{"formula": "triclinic AlAs₈Na₉Ti₃", "sg": "P1", "xc": "r²SCAN+rVV10", "G [GPa]": 10, "elastic modulus [GPa]": 28}
{"formula": "Sr2Mg12Mn4Rh9Pd8", "sg": "P-3m1", "xc": "r²SCAN+rVV10", "maximum local magnetic moment [μ_B]": 3.89, "magnetisation μ0M [T]": 0.00, "abs(P(EF)) [%]": 0.00, "ferromagnetic stabilization energy relative to the lowest competing magnetic order [meV per magnetic atom]": -30}
{"formula": "orthorhombic AlMg₇SbTe₇", "sg": "Pmm2", "case": "carriers: holes", "xc": "HSE06 with spin-orbit coupling where it matters, averaged at 300 K, over all directions", "average effective mass of holes with the HSE06 hybrid functional [m₀]": 0.77}
{"formula": "tetragonal Cu₄Rh₃RuSn₈Zr₈", "sg": "P4̄", "xc": "r²SCAN", "magnetic moment per atom [μB/atom]": 0.00}
{"formula": "V3Co4Be7Si", "sg": "Fm-3m", "xc": "r²SCAN", "remark": "the magnetic order is undecided", "maximum local magnetic moment [μ_B]": 0.08, "magnetisation μ0M [T]": 0.04, "abs(P(EF)) [%]": 33, "ferromagnetic stabilization energy relative to the lowest competing magnetic order [meV per magnetic atom]": 1}
{"formula": "monoclinic Lu₂N₈Sc₄W", "sg": "C2/m", "xc": "LDA", "G [GPa]": 149, "elastic modulus [GPa]": 357}
{"formula": "tetragonal Ca₇Cu₁₆O₃₂Zn", "sg": "P4̄", "xc": "r²SCAN+U", "compression modulus [GPa]": 134}
{"formula": "cubic GaRu₃Sc₄", "sg": "Im3̄m", "case": "(321)-oriented surface", "xc": "r²SCAN", "γ_surf [J/m^2]": 1.89}
{"formula": "A15 Fe", "xc": "r²SCAN", "V/N [Å^3/atom]": 12.0, "experiment": "Fe (Im-3m): volume 11.77 Å³/atom (300 K, diffraction)"}
{"formula": "orthorhombic OsRe", "sg": "Pmma", "xc": "r²SCAN", "formation energy [eV/atom]": -0.10}
{"formula": "Sr3Zr2O5S2", "sg": "Cmc21", "xc": "HSE", "calculated energy gap [eV]": 3.67}
{"formula": "Mn4Ir5Au3Al2", "sg": "P4mm", "xc": "r²SCAN", "V/N [Å^3/atom]": 14.7}
{"formula": "orthorhombic CuO₄Re", "sg": "Pbcn", "xc": "r²SCAN+U+rVV10", "formation energy [eV/atom]": -1.47}
{"formula": "In2Ti5N3", "sg": "R-3m", "xc": "r²SCAN", "V/N [Å^3/atom]": 13.3}
{"formula": "monoclinic Lu₂O₆W", "sg": "P2/c", "case": "(013)-oriented surface", "xc": "r²SCAN", "ionisation energy [eV]": 6.60}
{"formula": "tetragonal Li₂O₄SiSr", "sg": "I4̄2m", "xc": "an estimate of Ce³⁺'s light (r²SCAN+U ΔSCF and a learned potential's force constants, scaled to measurement)", "estimated Eem (Ce³⁺, 5d→4f) [eV]": 3.34}
{"formula": "orthorhombic Li₂S₄SnZn", "sg": "Pmn2₁", "xc": "r²SCAN+rVV10", "calculated energy gap [eV]": 2.35, "experiment": "Li2S4SnZn (Pc): band gap 2.87 eV (powder, diffuse reflectance)"}
{"formula": "Mg13TeS12", "sg": "C2/m", "xc": "r²SCAN", "compression modulus [GPa]": 71}
{"formula": "VW", "sg": "Imma", "case": "(010) surface", "xc": "r²SCAN", "γ_surf [J/m^2]": 3.17}
{"formula": "triclinic O₃₃Sn₈W₈", "sg": "P1", "xc": "r²SCAN+U", "remark": "the crystal is unstable", "ΔE for O₂ release [eV per molecule]": 3.69}
{"formula": "trigonal F₂Mg₃O₁₂Ta₄", "sg": "P3", "xc": "r²SCAN", "formation energy [eV/atom]": -3.16}
{"formula": "trigonal MgRh₂Sn₂", "sg": "P3̄m1", "xc": "r²SCAN", "compression modulus [GPa]": 124}
{"formula": "hexagonal MgSe", "sg": "P6₃/mmc", "xc": "r²SCAN+rVV10", "V/N [Å^3/atom]": 20.3}
{"formula": "hexagonal Al₆O₁₂Pt₅", "sg": "P6̄2m", "xc": "r²SCAN", "formation energy [eV/atom]": -2.22}
{"formula": "orthorhombic O₄TaTl₃", "sg": "Imm2", "xc": "the study of doping limits (r²SCAN, against HSE06's band edges)", "p-type pinning energy relative to the VBM [eV]": 1.05}
{"formula": "monoclinic Bi₂In₂S₉Sc₂", "sg": "P2₁/m", "xc": "r²SCAN+rVV10", "compression modulus [GPa]": 38}
{"formula": "trigonal Al₃La₂O₉Sr", "sg": "P3̄m1", "xc": "r²SCAN", "remark": "the magnetic order is undecided", "maximum local magnetic moment [μ_B]": 0.12, "magnetisation μ0M [T]": 0.07, "abs(P(EF)) [%]": 62, "ferromagnetic stabilization energy relative to the lowest competing magnetic order [meV per magnetic atom]": 1}
{"formula": "monoclinic BiCaO₆SrTa", "sg": "P2₁", "xc": "HSE", "calculated direct gap Eg^dir [eV]": 4.75, "calculated band-gap energy (incl. SOC) [eV]": 4.01}
{"formula": "tetragonal O₄Sn₂Ti", "sg": "P4₂/mbc", "xc": "HSE", "calculated direct gap Eg^dir [eV]": 2.09, "theoretical density [g/cc]": 5.38, "E_compound − E_competing phases [meV atom⁻¹]": 34, "experiment": "band gap 1.5 eV (powder, surface photovoltage spectroscopy)"}
{"formula": "orthorhombic O₂Se", "sg": "Pmc2₁", "xc": "an optimally tuned hybrid (PBE-based)", "tuned short-range exact-exchange mixing parameter [%]": 25.8, "Wannier spread Ω of the orbital used for tuning [Å²]": 1.07}
{"formula": "Rh6ZnAl5", "sg": "Immm", "xc": "r²SCAN", "theoretical density [g/cc]": 8.58, "E_compound − E_competing phases [meV atom⁻¹]": -6, "cohesive energy (E_coh) [eV/atom]": 5.43, "total DOS at the Fermi energy [per eV per atom]": 0.14}
{"formula": "orthorhombic Ba₂CuO₃", "sg": "Immm", "xc": "r²SCAN+rVV10", "compression modulus [GPa]": 96}